ZnSnSb2 (I-42d); M08-SO; calculated widest gap near the Fermi level: 2.011 eV; calculated gap between filled and empty levels: 2.011 eV; vs measured: band gap = 0.4 eV (chalcopyrite)
(110)-oriented tetragonal Rh₄Co surface (I4/m, #87), 8.3 Å thick layer; r2SCAN+rVV10; work function: 4.56 eV
orthorhombic Y₂Co₄GaGe₃ (C222, #21), Al-on-Ge substitution (Al_{Ge}) (4-fold site), substitution level 1/9; HISS (remark: doubtful: the cells may differ in a second way, such as a distortion that only some of them made, so their differences needn't come from the stated change); density of states within about 0.4 eV of the Fermi level: 0.305 states/eV per atom
Mo₂GaC MAX phase, Hf-on-Mo substitution (Hf_{Mo}), substitution level 1/16; r²SCAN; lattice constant a: 3.072 Å; lattice constant c: 13.10 Å; mean distance from the doped site to its 3 nearest neighbours: 2.199 Å; change in volume per atom: 1.094 %
trigonal TiCrN₂ (P3̄m1, #164), Mn-on-Cr substitution (Mn_{Cr}) (site 1 of 2), substitution level 1/12; TM (remark: not the ground state); density of states within about 0.4 eV of the Fermi level: 0.453 states/eV per atom; spin polarisation near the Fermi level: 25.15 %; net spin moment of the cell: 32.35 μB; largest spin moment on one atom: 3.356 μB
NaSbS2 (C2/m); GGA-PBEsol; volume: 22.3 Å³/atom; vs measured: NaSbS2 (P-1): volume = 23.95 Å³/atom (diffraction)
monoclinic Rb₂LaBiSe₄ (P2/m, #10), Ge-on-Bi substitution (Ge_{Bi}), substitution level 1/4; r2SCAN+D3(BJ)-ATM; net spin moment of the cell: 1 μB; largest spin moment on one atom: 0.167 μB
AsS₂, neutral S vacancy (V_{S}) (next to 1 S) in a sheet, supercell size: 30 atoms, chemical potential limit: S-rich; r²SCAN (remark: doubtful: it includes the strain energy of another functional's geometry); defect formation energy: 0.80 eV
(001)-oriented tetragonal Hf₄VC₅ surface (I4/mmm, #139), 11.2 Å thick layer; GGA-PBEsol; density of states within about 0.2 eV of the Fermi level: 0.276 states/eV per atom
Ni3Sn-type Ti₃In, Hg-on-In substitution (Hg_{In}), substitution level 1/6; r²SCAN; lattice constant a: 5.883 Å; lattice constant c: 4.782 Å; mean distance from the doped site to its 12 nearest neighbours: 2.942 Å; change in volume per atom: -0.345 %
trigonal In₅AlN₆ (P3m1, #156), neutral Al-on-In antisite defect (Al_{In}) (site 4 of 5), 36-atom host supercell; r²SCAN; mean outward shift of the defect site's first shell of neighbours: -0.217 Å; largest shift of a host atom: 0.242 Å
tetragonal MgSc₃Pd₁₂ (P4/mmm, #123), neutral Pd vacancy (V_{Pd}) (site 4 of 5), 32-atom supercell, referenced to the pure elements; r²SCAN; defect formation energy: 1.65 eV
tetragonal TaNi₈ (I4/mmm, #139), Au-on-Ni substitution (Au_{Ni}) (next to 11 Ni and 1 Ta), substitution level 1/24; PET-OMat-S (machine-learned potential); substitution energy: 0.42 eV
rhombohedral Ca₃Rh₈In (R3m, #160), Pt-on-Rh substitution (Pt_{Rh}) (site 2 of 4), substitution level 1/32; PET-OMAD-S (machine-learned potential); substitution energy: -1.00 eV
(001)-oriented tetragonal Pb₄SnTe₅ surface (I4/mmm, #139), 16.0 Å thick layer; HSEsol; calculated band gap: 0.92 eV; vs measured: Pb0.8Sn0.2Te (alloy, Fm-3m): band gap = 0.21 eV (300 K, p-type, near-surface region, from extrapolation of capacitance curve, electrolyte capacitance-voltage)
tetragonal MgNiN (P4/mmm, #123); r²SCAN; longitudinal speed of sound in a polycrystal: 7.098 km/s; transverse speed of sound in a polycrystal: 3.977 km/s; elastic Debye temperature: 584.4 K
(110)-oriented orthorhombic BaHfSe₃ surface (Cmcm, #63), 10.0 Å thick layer; HISS+SOC; ionization energy: 5.95 eV
SrSnO3 (R-3c), Sb substituting for Sn, 1 in 8; GGA-PBEsol; substitution energy: 1.27 eV
MgZn5O6 (C2/m); EV93; mean electron mass: 0.23 m_e
orthorhombic TaW₆Mo (Cmmm, #65); GGA-PBEsol; density of states within about 0.4 eV of the Fermi level: 0.416 states/eV per atom
La2Ni2GeSi (P-6m2), neutral Ge vacancy, 24-atom cell; MS1; density of states within about 0.4 eV of the Fermi level: 0.870 states/eV per atom
(101̄0)-oriented hexagonal Hf₃IrAl₃Si₂ surface (P6̄2m, #189), 22.7 Å thick layer; r2SCAN+D3(BJ); work function: 3.59 eV
B2 nickel monoaluminide (Pm3̄m, #221); PBEsol+DMFT; largest lasting moment of a d shell in the paramagnet: 0.039 μB; largest instantaneous moment of a d shell: 0.929 μB
(110)-oriented tetragonal ScV₄Ru₅ surface (P4/mmm, #123), 6.4 Å thick layer; r²SCAN; mean distance to the nearest neighbour: 2.506 Å; distance between the film's outermost nuclei: 4.983 Å; shortest distance between two atoms: 2.389 Å
hexagonal Sc₃PtGa₅ (P6̄2m, #189); PET-OMat-S (machine-learned potential); shear modulus (Hill average): 59.29 GPa; Young's modulus (Hill average): 147.2 GPa; elastic constant C11: 161.7 GPa; elastic constant C12: 54.50 GPa; elastic constant C13: 66.23 GPa; elastic constant C33: 156.3 GPa
triclinic CuC₃NH₄I (P1̄, #2); r2SCAN+D4+SOC; calculated smallest direct gap: 1.397 eV
monoclinic BaCeI₄ (C2/c, #15); GGA-PBEsol; largest spin moment on one atom: 1.079 μB; density of states within about 0.4 eV of the Fermi level: 1.235 states/eV per atom; spin polarisation near the Fermi level: 83.14 %
monoclinic YSc₅AlN₇ (Cm, #8), C-on-N substitution (C_{N}) (site 2 of 7), substitution level 1/14; r2SCAN+D3(BJ); substitution energy: 4.03 eV
tetragonal Sc₃Ru₂Ni (P4/mmm, #123), neutral Sc-on-Ru antisite defect (Sc_{Ru}), 24-atom supercell, referenced to the pure elements; GGA-PBEsol; defect formation energy: 1.70 eV
tetragonal MgBeGe₂P₄ (I4̄, #82); PET-OMat-S (machine-learned potential); shear modulus (Hill average): 42.12 GPa; Young's modulus (Hill average): 105.5 GPa; elastic constant C11: 109.3 GPa; elastic constant C12: 51.31 GPa; elastic constant C13: 51.81 GPa; elastic constant C33: 112.7 GPa
orthorhombic HMnOCl (Cmc2₁, #36); GGA-PBEsol; largest spin moment on one atom: 4.222 μB
trigonal ZrSn₂Se₆ (P3̄m1, #164), neutral native Se interstitial (Seᵢ), 36-atom supercell, referenced to the pure elements; r2SCAN+rVV10; defect formation energy: 1.71 eV